Formula, Symmetry, System, Theory, Remark, Result, experiment
AgCu2Ga, P4/mmm, -, r²SCAN-L, -, volume 14.0 Å³ per atom, -
Cd1 F2 Se2 Sr2, "P-4m2, #115", -, r²SCAN, -, density 5.147 g/cm³; mean distance to the nearest neighbour 2.564 Å; lattice constant a 4.085 Å; lattice constant c 9.347 Å; mean distance from the Sr site to its 4 nearest neighbours 2.479 Å, -
ZnIn2SnN4, I-4, -, MACE-MPA-0 (machine-learned potential), without LO-TO splitting, highest zone-center phonon 584 cm⁻¹, -
Cl6 Hg1 Pd1 Tl2, "C2/m, #12", +1.5% shear strain between [001] and [010], B3PW91, -, calculated band gap 3.19 eV, -
Br1 F3 Pd1 Rb1 Tl1, "Pm, #6", -2% biaxial strain in the (001) plane, DD-r²SCANH, -, calculated smallest direct gap 4.317 eV, -
chalcopyrite AgInS₂, "I-42d, #122", +1% uniaxial strain along [100], r²SCAN, -, volume 24.7 Å³ per atom, unstrained AgInS2 (I-42d): volume 24.16 Å³/atom (diffraction)
Ag2 Ca1 O4, "I4₁/a, #88", -, GGA-PBEsol, without LO-TO splitting, highest zone-center phonon 610 cm⁻¹, -
ordered In₀.₂Ga₀.₈N, "I-4, #82", -, GGA-PBEsol, -, formation energy -0.44 eV per atom, -